| crystal | symmetry | system | method | mean atomic volume [Å³/atom] | measured |
|---|---|---|---|---|---|
| Ta3C2Si | P6_3/mmc, hexagonal | (0001)-plane biaxial strain: -0.5% | DFT (PBEsol) | 12.6 | - |
| Ni2CuSn | Fm-3m, cubic | - | MACE-MPA-0 (machine-learned potential) | 13.3 | volume = 13.05 Å³/atom (diffraction) |
| rutile TiO2 | P4_2/mnm, tetragonal | (110)-plane biaxial strain: -1.5% | DFT-LDA | 9.9 | unstrained TiO2 (P42/mnm): volume = 10.41 Å³/atom (diffraction) |
| LuAlHfO5 | Amm2 | at 4 GPa | r2SCAN meta-GGA | 12.7 | - |
| SnSi4C5 | R3m, rhombohedral | (10-10)-plane biaxial strain: +1.5% | GFN1-xTB (tight binding) | 11.9 | - |
| Al8P3As5 | Cm, monoclinic | Cm configuration, 46% heteroatomic pairs | PET-MAD-S 1.6 (machine-learned potential) | 22.0 | - |
| GeSiBi2Cl2 | Pmm2 | - | r²SCAN+D3(BJ) | 30.6 | - |
| Ag2AuSn | P3m1, trigonal | (0001)-plane biaxial strain: +1% | RPBE | 21.1 | - |